First-principles data

In the lab, Sb2Se3 (orthorhombic, Pbnm setting, Pnma) shows an ionisation energy of 5.13 eV ((100) face, XPS valence band edge and secondary electron cut-off). LDA gives a sheet of orthorhombic Sb2Se3 [No. 62] (1-layer slab) an ionization potential of 5.2 eV.